DFT results

According to Stillinger-Weber (force field), Cd2ZnHgSe2Te2 [Cm] has a cell volume per atom of 29.4 Å3/atom.

At the DFT-r2SCAN level, Pd5Zn4Al [P4/mmm] shows a cell volume per atom of 14.0 Å3/atom.

At the DFT-r2SCAN level, Mg4Pt2PdZn [C2/m] shows a cell volume per atom of 15.8 Å3/atom.

At the r²SCAN+D3(BJ) level, RhTeBr [P3m1] shows a cell volume per atom of 25.1 Å3/atom.

According to DFT-PBEsol, BaIn4Bi2 [P42/mnm] has a cell volume per atom of 31.5 Å3/atom.

At the DFT-r2SCAN level, SrNiSn2Pb [Imm2] shows a cell volume per atom of 25.5 Å3/atom.

At the DFT-PBEsol level, Au2In2SnBi [R3m] shows a cell volume per atom of 24.9 Å3/atom.

At the DFT-r2SCAN level, Ti4GeC2S [Amm2] shows a cell volume per atom of 12.9 Å3/atom.

At the DFT-HSE06 level, HgZnTe2 [I-42d] shows a cell volume per atom of 32.0 Å3/atom.

At the DFT-r2SCAN level, Ca6Pt5Au [Immm] shows a cell volume per atom of 21.2 Å3/atom.

According to DFT-PBEsol, InAl3Sb4 [Cm] has a cell volume per atom of 30.5 Å3/atom.

Experimentally, ScSe (Fm-3m) has a volume of 20.09 Å³/atom (diffraction). According to PET-MAD-S 1.6 (machine-learned potential), rock-salt scandium monoselenide has a cell volume per atom of 20.3 Å3/atom.